Simulation summary

Formula & Space group & System & Theory & Volume [Å^3/atom] & measured \\
\hline
antimony(III,V) oxide & I41/amd & - & TPSS & 15.7 & SbO2 (Pna21): volume = 12.90 Å³/atom (diffraction) \\
Hf4ZrS9Te & P3m1 & - & r²SCAN+D3(BJ) & 23.0 & - \\
Sn2Zn2TeSSe2 & P3m1 & - & r²SCAN+rVV10 & 27.7 & - \\
HfPtS4 & I41md & - & r²SCAN & 20.5 & - \\
SrHOF & P63mc & - & PET-OMat-S (machine-learned potential) & 14.2 & - \\
Mg2Ni2Si3 & C2/m & -2% uniaxial strain along [100] & PET-OMAD-S (machine-learned potential) & 13.7 & - \\
Ir6InAl & P4/mmm & - & MACE-MPA-0 (machine-learned potential) & 15.1 & - \\
LaNiAs2 & P4/nmm & (001)-plane biaxial strain: -1% & r²SCAN & 20.3 & - \\